{"formula": "Sr2AgGa3", "sg": "P-6m2", "xc": "DFT (LDA)", "mean atomic volume [Å³ per atom]": 24}
{"formula": "h-boron nitride", "sg": "P6_3/mmc", "case": "+1.5% shear strain between [0001] and [1-100]", "xc": "rVV10", "remark": "doubtful: the differences between the cells may be largely numerical noise or rounding; without LO-TO splitting", "highest phonon wavenumber at q = 0 (without LO–TO splitting) [cm⁻¹]": 1325, "expt.": "unstrained BN (hexagonal, AA' stacking, P63/mmc): highest zone-centre phonon 1366 cm⁻¹ (Raman spectroscopy)"}
{"formula": "NbTaMo4", "sg": "Cmmm", "xc": "DFT-PBEsol", "ρ(300 K) [micro-ohm cm]": 4}
{"formula": "CaZnO2", "sg": "Cmcm", "xc": "DFT-PBEsol", "lowest zone-centre optic mode frequency (negative when imaginary) [cm⁻¹]": -55.13, "mean electronic dielectric constant ε∞": 4.339, "long-wavelength index of refraction (isotropic average)": 2.083}
{"formula": "AlCoRhNi", "sg": "Pmmm", "xc": "DFT-PBEsol", "remark": "without LO-TO splitting", "highest phonon wavenumber at q = 0 (without LO–TO splitting) [cm⁻¹]": 343}
{"formula": "Ta2WMoP4", "sg": "P3m1", "xc": "PET-OMAD-S (machine-learned potential)", "lowest zone-centre optic mode frequency (negative when imaginary) [cm⁻¹]": 89.09}
{"formula": "RbYTe2", "sg": "R-3m", "case": "on the lattice of RbScTe2", "xc": "DD-PBE0", "theoretical E_gap [eV]": 1.7}
{"formula": "aluminum tantalate (AlTaO4)", "sg": "I4_1md", "xc": "PBEsol0+SOC", "theoretical E_gap [eV]": 5.1}
{"formula": "Cu2ZnSnSeSTe2", "sg": "Cm", "xc": "DFT (LDA)", "remark": "doubtful: it includes the strain energy of another functional's geometry", "formation energy from the elements [eV/atom]": -0.3}
{"formula": "V3PtGeSi3", "sg": "P4mm", "xc": "DFT-r2SCAN", "mean atomic volume [Å³ per atom]": 13}
{"formula": "LiRhSe2", "sg": "R3m", "xc": "DFT-r2SCAN", "theoretical E_gap [eV]": 0.9}
{"formula": "lutetium oxyorthosilicate (Lu2SiO5)", "sg": "I4_1/amd", "case": "on the lattice of Sc2SiO5", "xc": "mBEEF", "theoretical E_gap [eV]": 3.7, "expt.": "unstrained Lu2SiO5 (C2/c): optical gap 6.6 eV (8 K)"}
{"formula": "YZnPS", "sg": "R-3m", "xc": "PET-OMAD-S+D3(BJ) (machine-learned potential)", "mean atomic volume [Å³ per atom]": 20}
{"formula": "Hf5Co3", "sg": "P4/mmm", "xc": "vdW-DF-cx", "density of states within about 0.2 eV of the Fermi energy [states/eV per atom]": 0.815, "near-EF spin polarization [%]": -11.34, "largest atomic spin magnetic moment [μB]": 0.592}
{"formula": "K2Ag2ThS4", "sg": "C2/m", "case": "-0.8% uniaxial strain along [100]", "xc": "DFT-r2SCAN", "remark": "without LO-TO splitting", "highest phonon wavenumber at q = 0 (without LO–TO splitting) [cm⁻¹]": 285}
{"formula": "GaPSSe3", "sg": "P1", "xc": "DFT-PBEsol", "harmonic mean of the directional hole effective masses [m_0]": 0.592, "GH [GPa]": 14.75, "Young's modulus (Voigt–Reuss–Hill average) [GPa]": 36.19, "ν_VRH": 0.227, "polycrystalline longitudinal sound velocity [km s⁻¹]": 3.165}
{"formula": "Al4AsSbBi2", "sg": "P2/m", "xc": "DFT-r2SCAN", "average of the 6 shortest interatomic distances from the Al site [Å]": 2.870}
{"formula": "Cs2NaGaF6", "sg": "Fm-3m", "xc": "DFT-PBEsol", "mean atomic volume [Å³ per atom]": 16}
{"formula": "Ti2AlC", "sg": "R-3m", "xc": "SOGGA11", "mean atomic volume [Å³ per atom]": 15}
{"formula": "Mg2Al2Te4Se", "sg": "P-3m1", "xc": "vdW-DF2", "mean atomic volume [Å³ per atom]": 31}
{"formula": "Pt4AgTiCu4", "sg": "Pmmm", "xc": "EAM (force field)", "remark": "doubtful: it relaxed to a cell whose proportions differ from the given one's by over 8%", "mean atomic volume [Å³ per atom]": 14}
{"formula": "Ba2SH2", "sg": "I4/mmm", "xc": "AFQMC", "cohesion energy [eV/atom]": 3.580}
{"formula": "K2HfH6", "sg": "P-62m", "xc": "TM", "mean atomic volume [Å³ per atom]": 12}
{"formula": "RbBrF2", "sg": "R-3m", "case": "-2.25% biaxial strain in the (0001) plane, other dimensions held", "xc": "DFT-r2SCAN", "theoretical Eg^dir [eV]": 3.492}
{"formula": "Zn3S2Te", "sg": "R3m", "xc": "PET-OMAD-S (machine-learned potential)", "formation energy from the elements [eV/atom]": -0.6}
{"formula": "CdHg4Zn3S8", "sg": "R3m", "xc": "PET-OMat-S (machine-learned potential)", "lowest zone-centre optic mode frequency (negative when imaginary) [cm⁻¹]": 17.84, "direction-averaged lattice contribution to the thermal conductivity at 300 K [W m-1 K-1]": 1.277, "lattice thermal conductivity perpendicular to the c axis at 300 K [W m-1 K-1]": 1.365, "κL,c(300 K) [W m-1 K-1]": 1.100, "Tr(κL)/3 at 300 K with zero isotopic mass variance [W m-1 K-1]": 1.287}
{"formula": "LuSc3S4F4", "sg": "I4mm", "case": "+2.25% biaxial strain in the (110) plane, other dimensions held", "xc": "DFT-PBEsol", "lowest zone-centre optic mode frequency (negative when imaginary) [cm⁻¹]": 54.55}
{"formula": "silver(II) sulfate (AgSO4)", "sg": "P-1", "case": "+1.5% biaxial strain in the (010) plane", "xc": "DFT-r2SCAN", "lowest zone-centre optic mode frequency (negative when imaginary) [cm⁻¹]": 64.27}
{"formula": "hafnia (HfO2)", "sg": "Pca2_1", "case": "-1% uniaxial strain along [010]", "xc": "DFT-r2SCAN", "mean atomic volume [Å³ per atom]": 11, "expt.": "unstrained HfO2 (P21/c): volume 11.53 Å³/atom (diffraction)"}
{"formula": "Cd2HgSe3", "sg": "Cc", "case": "+1.5% biaxial strain in the (001) plane", "xc": "DFT-r2SCAN", "lowest zone-centre optic mode frequency (negative when imaginary) [cm⁻¹]": 24.42}
{"formula": "Al3GaP2As2", "sg": "Amm2", "xc": "DFT-HSE06", "theoretical E_gap [eV]": 1.9}
{"formula": "ZnSc2Zr", "sg": "P4/mmm", "xc": "DFT-HSE06", "density of states within about 0.2 eV of the Fermi energy [states/eV per atom]": 0.701, "average vF [10⁵ m/s]": 2.823}